Computed values

Within LDA, BiInO2S (space group I4mm, #107) is found to have a formation enthalpy of -1.21 eV per atom.
Within PBE, CuAl2-type CrSb2 (space group I4/mcm, #140) (ferromagnetic (110) planes stacked antiferromagnetically) is found to have an average DOS within approximately ±0.4 eV of the Fermi level of 0.660 states/eV per atom, a largest atomic spin magnetic moment of 2.295 μ_B and an E − E(FM start) of 9.08 meV per Cr atom. Experimentally, CrSb2 (orthorhombic marcasite, Pnnm) has an ordered moment of 1.9 μB (for Cr, neutron diffraction).
AgFeC2O6 (space group R-3) was studied in PBE (remark: not the ground state), where its bulk modulus B_0 equals 70 GPa.
MgO4Zn3 (space group Amm2, #38) (uniaxial [010] strain of -2.4%, laterally clamped) was studied in PET-OMat-S (machine-learned potential), where its strain energy per atom equals 4.492 meV/atom and its uniaxial stress (tension positive) equals -4.893 GPa.
Within PBEsol, CrHfN3Ti (space group P3m1, #156) (-1.2% axial strain in the [0001] direction) is found to have an average DOS within approximately ±0.4 eV of the Fermi level of 0.334 states/eV per atom, a largest atomic spin magnetic moment of 1.997 μ_B, a strain energy per atom of 1.622 meV/atom and a uniaxial stress (tension positive) of -3.943 GPa.
Fe2MnNi (space group P2/m, #10) was studied in PBEsol (remark: doubtful), where its mean atomic volume equals 10.4 A^3/atom.
Li2ClBr (space group Amm2) was studied in PBEsol, where its crystallographic density D_x equals 2.756 g/cm3, its average nearest-neighbour interatomic distance equals 2.558 Å, its lattice constant a equals 3.596 Å, its cell parameter along the b axis equals 3.451 Å, its unit-cell edge length c equals 12.55 Å and its avg. 1NN shell distance (Li site) equals 2.857 Å.
N2VZr (space group Pmmm, #47) was studied in SevenNet-0 (machine-learned potential), where its Hill shear modulus equals 71.44 GPa, its Hill-averaged Young's modulus equals 198.9 GPa, its VRH Poisson's ratio equals 0.392, its longitudinal sound velocity v_l (polycrystalline) equals 7.851 km/s, its speed of sound (shear waves, polycrystal) equals 3.307 km/s and its Θ_D (elastic) equals 503.5 K.
Within PBE, MgPb2S2Se (space group Immm, #71) (remark: without LO-TO splitting) is found to have a maximum zone-center phonon frequency (no LO-TO splitting) of 207 1/cm.
CCrHfSi (space group R3m, #160) (external pressure of 6 GPa) was studied in PBE+rVV10L, where its average DOS within approximately ±0.2 eV of the Fermi level equals 0.524 states/eV per atom and its average v_F equals 2.361 10⁵ m/s.
KN3 (space group P4/mmm) (on the lattice of RbN3) was studied in LDA, where its directional harmonic mean hole mass ⟨1/m_h*⟩⁻¹ equals 1.906 m_e.
Within r²SCAN, NbPt2Te6 (space group C2/m) is found to have an average DOS within approximately ±0.2 eV of the Fermi level of 0.659 states/eV per atom.
Al4S3Se (space group Pm, #6) was studied in HSE06@PBE, where its calculated band gap equals 2.50 eV.
Within PBE, LuGaSn (space group Imma) is found to have a mean atomic volume of 23.3 A^3/atom.
HfO6Pb2Sr (space group Fm-3m, #225) was studied in SevenNet-l3i5 (machine-learned potential), where its formation enthalpy equals -1.67 eV per atom.
Within r²SCAN, HgCr4O7 (space group C2/c) is found to have a largest atomic spin magnetic moment of 2.970 μ_B.